{"formula": "CoCu₁₁", "sg": "C2/m", "case": "+4.5% (010) biaxial strain", "xc": "PBEsol", "volume [Å3/atom]": 11.9}
{"formula": "Ag₂CuAl₉", "sg": "C2/m", "xc": "PBEsol", "volume [Å3/atom]": 15.9}
{"formula": "SrNiSO₆", "sg": "P312", "xc": "HSE06", "volume [Å3/atom]": 11.3}
{"formula": "ZnSe", "sg": "R3m", "xc": "Stillinger-Weber (force field)", "volume [Å3/atom]": 22.8, "lab value": "ZnSe (F-43m): volume = 22.55 Å³/atom (diffraction)"}
{"formula": "AgSn2Se3", "sg": "Immm", "xc": "PBEsol", "volume [Å3/atom]": 23.6}
{"formula": "LaPtSbO6", "sg": "P312", "xc": "SevenNet-l3i5 (machine-learned potential)", "volume [Å3/atom]": 14.3}
{"formula": "ErCoC", "sg": "P42/mmc", "case": "-0.8% uniaxial strain along [100]", "xc": "r2SCAN", "remark": "doubtful", "volume [Å3/atom]": 14.6}
{"formula": "Sc₂GeS₄", "sg": "Fd3̄m", "xc": "r2SCAN", "volume [Å3/atom]": 22.5}